Crystal, Symmetry, System, Theory, Remark, V/N [Å3/atom], experiment
Nb2CrSi6 (niobium chromium silicide), "C222, orthorhombic", -, WC, -, 13.6, -
MoCrC2 (molybdenum chromium carbide), "P6_3/mmc, hexagonal", -2% (0001) biaxial strain, PET-OMat-S (machine-learned potential), -, 9.1, -
LaC6 (lanthanum carbide), "Pm-3m, cubic", -, DFT-PBEsol, -, 9.5, -
Ti8C5 (titanium carbide), "R-3m, rhombohedral", pressurized to 16 GPa, PET-OMat-S (machine-learned potential), -, 11.5, -
Pt3NiGeSi3, "Pm, monoclinic", -, DFT-PBEsol, -, 14.5, -
Ba2PbTi3O9 (barium lead titanium oxide), "P-3m1, trigonal", -, DFT-PBEsol, -, 12.4, -
La-Ag-Tl-Cd compound La2Ag4TlCd, "P4/mmm, tetragonal", -, optB88-vdW, -, 23.7, -
PbCdO2, P4mm, -, rev-vdW-DF2, -, 17.8, -
zinc-blende AlAs, F-43m, -, DFT-PBEsol, -, 22.9, volume = 22.67 Å³/atom (diffraction)
In2GaPAs2, I-4m2, -, PET-OMat-S+D3(BJ) (machine-learned potential), -, 25.7, -
ZrTi2TaVN5, Imm2, -, DFT-PBE, -, 10.3, -
ordered Sn0.25Ge0.75S0.5Se0.5, "Imm2, orthorhombic", -, rev-vdW-DF2, -, 22.8, -
CsCl-type ZrRu, -, -, MACE-MPA-0 (machine-learned potential), -, 17.6, volume = 17.16 Å³/atom (diffraction)
V-Zn compound VZn3, "Pm-3m, cubic", -3% (001) biaxial strain, DFT-PBE, -, 13.5, unstrained VZn3 (Pm-3m): volume = 14.24 Å³/atom (diffraction)
ζ-FeZn13, -, -1% (001) biaxial strain, DFT-PBE, -, 14.5, "unstrained FeZn13 (C2/m): volume = 14.66 Å³/atom (293 K, diffraction)"
Cu2NiSb (copper nickel antimonide), "Fm-3m, cubic", -, r2SCAN+rVV10, -, 13.7, -
1T-platinum diselenide, -, -4.5% (0001) biaxial strain, PBE+D3(BJ), -, 19.4, unstrained PtSe2 (P-3m1): volume = 20.18 Å³/atom (diffraction)
RbSnBr3 (rubidium tin bromide), "Pm-3m, cubic", -, TPSS, -, 40.3, -
TaTiS2Se2, "C2/m, monoclinic", +1.5% (100) biaxial strain, PBE+D3(BJ), -, 20.2, -
H4MgO2Cl2, C2/m, -, DFT-r2SCAN, doubtful, 12.4, "volume = 12.65 Å³/atom (298 K, diffraction)"
Au-Cu-Sn compound Au3Cu5Sn8, "Pm, monoclinic", uniaxially strained by +1% along [001], DFT-PBEsol, -, 19.9, -
ZrSn3Se8 (zirconium tin selenide), "P-3m1, trigonal", -, rev-vdW-DF2, -, 26.7, -
Mg2CdPAs, "P3m1, trigonal", +2.4% (0001) biaxial strain, DFT-PBE, -, 21.9, -
Ta2NbN3 (tantalum niobium nitride), "R32, rhombohedral", +0.8% (10-10) biaxial strain, SevenNet-l3i5 (machine-learned potential), -, 11.1, -